Computed values

Task: estimate the HSE12 result for Ag₄ScTa₃ (I4mm).
Answer: computed band gap 0.00 eV

Q: What does r²SCAN give for HgAl4Sb4S (R3m)?
A: The heat of formation is -0.31 eV/atom.

Task: estimate the LDA result for AgInTe₂ (P-4m2).
Answer: cell volume per atom 31.6 A^3/atom
In experiments on AgInTe2 (I-42d), the volume is 33.02 Å³/atom (diffraction).

Q: What does evGW0@r²SCAN give for Ga2Al3N5 (R3m) (-3.6% biaxial strain in the (0001) plane)?
A: The computed band gap is 4.15 eV.
In experiments on Ga2Al3N5 (alloy, P63mc), the band gap is 5.0 eV (film, 10 K, band-edge photoluminescence peak).

Task: estimate the r²SCAN result for Se₂Sn (Fdd2).
Answer: static dielectric constant 10.0
In the lab, Se2Sn (P-3m1) shows a static permittivity of 23.2 (in the basal plane, infrared reflectivity).

Task: estimate the MACE-MPA-0 (machine-learned potential) result for O₈Pb₆Si (F-43m).
Answer: bulk modulus B_0 32 GPa

Task: estimate the HSE06 result for Li₂MgSe₄Sn (I-4).
Answer: cell volume per atom 25.8 A^3/atom

Q: What does PBEsol give for MgCd2S2Te (P3m1) (at 6 GPa) (remark: without LO-TO splitting)?
A: The highest Γ-point phonon frequency is 354 cm-1.

Task: estimate the r²SCAN result for Cd2HfO4 (Cmmm).
Answer: mean clamped-ion dielectric constant 4.657 and n_avg (long-wavelength limit, mean over directions) 2.158

Task: estimate the HSE06 result for Ag₃CuFr₂Rb₂Te₄ (Cm).
Answer: highest Gamma-point phonon wavenumber of the calculated cell 152.4 cm-1 and ΔE_mix vs. P-3m1 FrRbAg₂Te₂ and P-3m1 FrRbCu₂Te₂ 7.656 meV per atom

Q: What does PBEsol give for Al₆AsN₂P₂Sb (P1)?
A: The Debye temperature derived from elastic moduli is 466.6 K.

Q: What does PBEsol give for Mg₅S₂Te₄Zn (P3m1) (-1.2% biaxial strain in the (0001) plane)?
A: The strain energy per atom is 2.035 meV per atom and the average in-plane stress (tensile positive) is -0.962 GPa.